DFT results

Crystal; Symmetry; System; Method; Remark; Result; lab value
SnIBr2; C2/m, #12; under biaxial strain of -1% in the (001) plane; HSE06+D3; -; calculated Eg 2.9 eV; -
Ta2O5; C2/m; at 3 GPa; HSE06 hybrid DFT; -; V/N 13 Å³/atom; Ta2O5 (Pmmm) at ambient pressure: volume 12.73 Å³/atom (diffraction)
CsKTeF6; P312; -; AK13; -; median of the optical transition energies 9.245 eV; -
HfSTe; F-43m, #216; -; HSE06 hybrid DFT; -; compression modulus 39 GPa; -
Mo2C; P-31m, #162; -; HSE06 hybrid DFT; -; calculated Eg 0.0 eV; Mo2C (hexagonal, L'3 type, P63/mmc): band gap 0 eV (a metal, no gap)
OsGaO4; P21/c, #14; -; MACE-MPA-0 (machine-learned potential); -; lowest optical phonon frequency at Γ (imaginary shown as negative) 99.41 cm⁻¹; -
LaAuZn2Si; Imm2, #44; -; r2SCAN meta-GGA; -; ΔEf -0.6 eV per atom; -
Cs2RbVOF5; I4mm; -; r2SCAN meta-GGA; -; electron effective mass 4.46 m_e; -
Lu6Ga2N; Fm-3m, #225; -; MACE-MPA-0 (machine-learned potential); -; compression modulus 60 GPa; -
IrSiP; Pmn21, #31; -; mBEEF; doubtful: the gap is so narrow that the bands may be crossed or inverted; calculated Eg 0.1 eV; -
TiNi2Al5; Cm, #8; -; HSE06 hybrid DFT; -; DOS within ~0.2 eV of EF 0.289 states/eV per atom; -
SrO6Br2; C2/c, #15; at the lattice parameters of BaO6Br2; HSE06 hybrid DFT; -; calculated Eg 6.2 eV; -
RbPbBi; P63mc, #186; under biaxial strain of +3% in the (11-20) plane; HSE06 hybrid DFT; -; V/N 45 Å³/atom; -
PbVO3; Pnma, #62; at the lattice parameters of CaVO3; r2SCAN meta-GGA; -; "G_VRH 131.4 GPa; Young's modulus E in the Hill approximation 343.5 GPa; Voigt-Reuss-Hill Poisson ratio ν_VRH 0.307; polycrystalline longitudinal sound velocity 7.004 km s⁻¹; transverse acoustic velocity vT in polycrystalline form 3.695 km s⁻¹; Debye characteristic temperature from elastic data 560.5 K"; -
1T-ZrSe2; P-3m1; at 0.5 GPa; r²SCAN+D3(BJ); doubtful; Voigt-Reuss-Hill Poisson ratio ν_VRH 0.223; -
Hf3Si3N8; C2, #5; -; AM05; doubtful; hole effective mass (harmonic mean over directions) 1.373 m_e; -
RuCo8; I4/mmm; -; GGA-PBEsol; -; V/N 11 Å³/atom; -
Sn5Se7; C2/m, #12; -; HSE06 hybrid DFT; doubtful: it includes the strain energy of another functional's geometry; ΔEf -0.4 eV per atom; -
TaTiSi; P-62m, #189; -; DFT-LDA; doubtful: it includes the strain energy of another functional's geometry; ΔEf -0.6 eV per atom; -
NbWMn2; Fm-3m, #225; -; MACE-MPA-0 (machine-learned potential); -; compression modulus 263 GPa; -
VZrPtSe6; P3m1, #156; -; rev-vdW-DF2; -; "mass per unit volume 6.763 g/cm^3; mean nearest-neighbour (NN) spacing 2.581 Å; cell parameter a 3.673 Å; cell length c 17.05 Å; average distance from the Zr site to its 6 nearest neighbors 2.681 Å"; -
Cr2Mo5; C2/m; -; r2SCAN meta-GGA; -; compression modulus 268 GPa; -
CrMoP2; P-3m1, #164; -; PBEsol+DMFT; -; calculated Eg 0.0 eV; -
Pb2SnCd2Te5; R3m, #160; -; r2SCAN meta-GGA; -; V/N 32 Å³/atom; -
Sn2ZnSb2; P3m1, #156; -; PET-MAD-S 1.6 (machine-learned potential); -; lowest optical phonon frequency at Γ (imaginary shown as negative) 30.68 cm⁻¹; -
ZrFePd2; I4/mmm, #139; -; EAM (force field); -; V/N 16 Å³/atom; -
Bi2OS2; P4/nmm, #129; -; HSE06+D3(BJ); -; ΔEf -0.8 eV per atom; -
Nb3ZrBi2P2; P3m1, #156; -; PET-OMat-S (machine-learned potential); -; "G_VRH 50.33 GPa; Young's modulus E in the Hill approximation 132.2 GPa; elastic tensor component C11 164.6 GPa; elastic tensor component C12 92.28 GPa; elastic tensor component C13 93.33 GPa; elastic tensor component C33 179.3 GPa"; -
V7Ir; I4/mmm, #139; -; MACE-MPA-0 (machine-learned potential); -; V/N 13 Å³/atom; -
SnCl2F; I4/mmm; at 2 GPa; r2SCAN meta-GGA; -; V/N 28 Å³/atom; -
Sc4GeSe3; P2/c; -; BEEF-vdW; -; DOS within ~0.4 eV of EF 0.462 states/eV per atom; -
Ga2AlSbSe3; Cm, #8; -; r2SCAN meta-GGA; -; calculated Eg 0.4 eV; -